When Lu2BaO4 (space group Cmcm) is calculated with r2SCAN, the E_form is -3.53 eV per atom. We ran r2SCAN+rVV10 on NaGeS (space group P-3m1) and found that its total magnetic moment per atom is 0.00 μ_B/atom. We ran r2SCAN+rVV10 on VTl5O5 (space group P1) (no spin) and found that its mean atomic volume is 20.0 Å^3/atom. We ran r2SCAN+U on Ta2Ti2Cu3O12 (space group Pn-3) and found that its total magnetic moment per atom is 0.00 μ_B/atom. When Al7MgCu24S32 (space group Cmm2) is calculated with r2SCAN, the width of the transparency window above the lowest plasmon is 0.39 eV, the photon-energy span of the hyperbolic band is 0.00 eV, the C* (CIE L*C*h) is 35, the CIELAB lightness is 31, the redness (a*) is 35 and the b* value is -4. When Zr2Ti2Mo (space group R-3m) is calculated with r2SCAN, the photon-energy span of the hyperbolic band is 0.00 eV, the C* (CIE L*C*h) is 3, the CIELAB lightness is 82, the redness (a*) is 2, the b* value is 3 and the lowest of the three principal plasma energies is 3.26 eV. We ran Boltzmann equation in r2SCAN on spinel Co3Se4 (space group Fd-3m) and found that its ratio of coherence conductivity κc to total lattice thermal conductivity κL at room temperature (BTE with the r2SCAN functional) is 1.93 % and its mode-averaged phonon linewidth normalized by frequency at room temperature with the r2SCAN meta-GGA is 0.4 %. We ran Boltzmann equation in PET-MAD, on a structure that the potential relaxed and DFT didn't on LuLaCa2Ge2O9 (space group P2_1/c) (temperature: 300) and found that its relative weight of the Wigner coherence term in κ_lat at room temperature (BTE with an ML interatomic potential) is 30.92 %, its relative weight of the four-phonon channel in the scattering of phonons that carry heat, from MLIP-based Boltzmann transport at room temperature is 9.8 %, its Λ50 at room temperature (phonon BTE, MLIP) is 33.8 nm, its lattice contribution to the a-axis thermal conductivity at room temperature (MLFF + BTE) is 2.04 W/m·K, its κ_lat along the b axis at room temperature from the phonon Boltzmann equation with a machine-learned potential is 1.50 W/m·K and its c-axis κ_lat at room temperature from Boltzmann transport with a machine-learned force field is 1.62 W/m·K. We ran r2SCAN+rVV10 on Ga5Si2As5Se4 (space group C2) and found that its ρ is 4.79 g/cm^3, its energy relative to competing phases is 53 meV atom⁻¹ and its cohesive energy of the solid is 3.59 eV per atom. When WMgYLiN4 (space group Pc) is calculated with r2SCAN, the ε∞ is 5.11, the minimum optical phonon frequency at q = 0 is 93 cm⁻¹, the maximum zone-center phonon frequency with LO-TO splitting is 904 cm⁻¹ and the mean polar phonon frequency is 285 cm⁻¹. We ran r2SCAN+U on the (010) surface of MnTiO3 (space group Pnma) and found that its surface energy per unit area is 1.17 J/m2. When Al7O23P5 (space group C2) is calculated with HSE06, the computed smallest direct band-gap energy Eg,dir is 6.97 eV. When MnTi3B8 (space group P6/mmm) is calculated with r2SCAN, the E_form is -0.92 eV per atom. We ran r2SCAN+U on V6AuAgBa10O24 (space group P-3) and found that its E_form is -2.87 eV per atom. When ZnAu5Si (space group P4/mmm) is calculated with r2SCAN, the spin polarization P of the electric current (P < 0 for minority spin) is 0.00 %, the minimum plasma frequency over all directions is 7.33 eV, the max. eigenvalue of the ωp tensor is 7.40 eV, the resistivity scaling figure of merit ρ0 × λ is 10.3 10⁻¹⁶ Ω m², the resistivity–mean free path product along the most favorable axis is 10.1 10⁻¹⁶ Ω m² and the resistivity times electron mean free path along the axis where the product is largest is 10.6 10⁻¹⁶ Ω m². We ran r2SCAN+rVV10 on MoS2 (space group P-6m2) and found that its total magnetic moment per atom is 0.00 μ_B/atom. When GaS (space group R3m) is calculated with r2SCAN, the ρ is 3.75 g/cm^3, the energy relative to competing phases is -94 meV atom⁻¹ and the cohesive energy of the solid is 3.67 eV per atom. In experiments on GaS (P63/mmc), the density is 3.86 g/cm³ (298 K). We ran r2SCAN+rVV10 on TlSbTeO6 (space group Imma) and found that its E_form is -1.31 eV per atom. We ran r2SCAN on FeMnSi2 (space group P2_1) and found that its E_form is -0.30 eV per atom. When CuAgB2Se4 (space group I-4) (temperature: 900, bands: hse06, carriers: holes, doping: 19) is calculated with strained cells' stresses (r2SCAN), the longitudinal modulus used as AMSET input is 134 GPa. When CdSnSe3 (space group C2221) is calculated with r2SCAN+rVV10, the energy relative to competing phases is 39 meV atom⁻¹. When Al2CuS4 (space group Fd-3m) is calculated with r2SCAN, the G is 35 GPa and the elastic modulus (E) is 94 GPa. We ran r2SCAN on SrFe2O4 (space group P21/c) and found that its bulk modulus B is 69 GPa. When BiYBa2O6 (space group R-3) is calculated with r2SCAN, the ρ is 7.00 g/cm^3 and the cohesive energy of the solid is 5.43 eV per atom. We ran r2SCAN, with HSE06's ε∞ on Ta2AlO6 (space group P4_2/mnm) and found that its total (electronic + ionic) dielectric constant is 25.3. When Sb2TeSe2 (space group P-3m1) is calculated with G0W0 with spin-orbit coupling, the computed energy band gap is 0.70 eV. We ran r2SCAN+rVV10 on TaO2 (space group C2/m) and found that its computed energy band gap is 0.19 eV. Experiment gives TaO2 (P42/mnm) a band gap of 0.3 eV (film, spectroscopic ellipsometry). When a (213)-oriented surface of Hg2PtPd (space group I4/mmm) is calculated with r2SCAN, the workfunction is 4.73 eV. When a (010)-oriented surface of Rh2V2Ge9 (space group Imm2) is calculated with r2SCAN, the workfunction is 4.57 eV. When a (111)-oriented surface of Zn3Ta (space group Pm-3m) is calculated with r2SCAN, the workfunction is 4.42 eV. When Rb7Na3Er4IO3F21 (space group R3) is calculated with G0W0@r2SCAN (remark: 4f levels left out), the minimum vertical gap from one-shot GW before the excitonic correction is 8.31 eV. When AlMgNaP2 (space group P3m1) (temperature: 300) is calculated with Boltzmann equation in PET-MAD, on a structure that the potential relaxed and DFT didn't, the mean LTC at room temperature (phonon Boltzmann equation, machine-learned force field) is 5.25 W/m·K, the MLIP-BTE lattice thermal conductivity κL in the best-conducting direction at room temperature is 7.03 W/m·K, the min. principal κL (300 K, BTE, MLIP) is 1.68 W/m·K, the highest-to-lowest directional ratio of lattice thermal conductivity κl at room temperature obtained by solving the BTE with a machine learning potential (MLP) is 4.18, the mean lattice contribution to the thermal conductivity at room temperature with all elements monoisotopic (Boltzmann equation, machine-learnt potential) is 5.29 W/m·K and the average phonon linewidth-to-frequency ratio at room temperature from the Boltzmann transport equation with a machine-learned interatomic potential is 1.67 %.